Simulation summary

We ran r2SCAN+U on MoVMgO₄ (C222₁) and found that its computed lowest direct bandgap is 1.46 eV.

When SbSe₂Br₇ (P1̄) is calculated with r2SCAN+D4, the computed lowest direct bandgap is 1.10 eV.

When P₂O₅ (P321) is calculated with r2SCAN+rVV10, the computed lowest direct bandgap is 5.65 eV.

In experiments on MnF2 (P42/mnm), the band gap is 9.0 eV (rutile). We ran r2SCAN+rVV10 on rutile MnF2 (P42/mnm) and found that its computed lowest direct bandgap is 2.95 eV.

We ran hybrid DFT (HSE06) on AuCuI₂ (Cmme) and found that its computed lowest direct bandgap is 2.57 eV.

When NbSeSCl₂ (C2/m) is calculated with hybrid DFT (HSE06), the computed lowest direct bandgap is 2.17 eV.

We ran DFT (r2SCAN) on Mg₂GeTeBr₄ (P3̄m1) and found that its computed lowest direct bandgap is 0.99 eV.

When Tl₂Cd₃C₄N₈ (C2/m) is calculated with hybrid DFT (HSE06), the computed lowest direct bandgap is 2.53 eV.

When HgBeSiS4 (I-4) is calculated with hybrid DFT (HSE06), the computed lowest direct bandgap is 3.13 eV.

We ran r2SCAN+U on Tc₂MnCaO₆ (P4₂/nmc) and found that its computed lowest direct bandgap is 1.04 eV.

When In₂Ba₃O₅Cl₂ (I4/mmm) is calculated with hybrid DFT (HSE06), the computed lowest direct bandgap is 3.86 eV.

When WTlF₇ (P3) is calculated with hybrid DFT (HSE06), the computed lowest direct bandgap is 4.73 eV.

Experiment gives CoBr2 (P-3m1) a band gap of 3.0 eV (film, 1 layer, scanning tunnelling spectroscopy). When CoBr2 (P-3m1) is calculated with r2SCAN+U+rVV10, the computed lowest direct bandgap is 2.66 eV.

In the lab, GaAgS2 (I-42d) shows a band gap of 2.55 eV (chalcopyrite). When chalcopyrite GaAgS₂ is calculated with hybrid DFT (HSE06), the computed lowest direct bandgap is 2.13 eV.

When Rb2ZrI6 (P-3m1) is calculated with r2SCAN+rVV10, the computed lowest direct bandgap is 1.94 eV.

When Rb₃Sb₇ (P6₃mc) is calculated with hybrid DFT (HSE06), the computed lowest direct bandgap is 1.85 eV.

We ran r2SCAN+D4 on C7N2S2F5 (C2/c) and found that its computed lowest direct bandgap is 1.43 eV.

We ran hybrid DFT (HSE06) on TaAgO₃ (R3̄) and found that its computed lowest direct bandgap is 4.01 eV.

When CdMg₂Sb₂ (P3m1) is calculated with DFT (r2SCAN), the computed lowest direct bandgap is 1.10 eV.

We ran hybrid DFT (HSE06) on BaCdS2 (Pnma) and found that its computed lowest direct bandgap is 2.78 eV.

When KSc(CO3)2 (R-3m) is calculated with hybrid DFT (HSE06), the computed lowest direct bandgap is 5.11 eV.

When BiLiTe₂ (I4₁/amd) is calculated with r2SCAN+rVV10, the computed lowest direct bandgap is 0.53 eV.

We ran hybrid DFT (HSE06) on AgZnVS4 (I-4) and found that its computed lowest direct bandgap is 1.81 eV.

When ZnTbCsSe₃ (Cmcm) is calculated with HSEsol (remark: 4f levels left out), the computed lowest direct bandgap is 2.99 eV.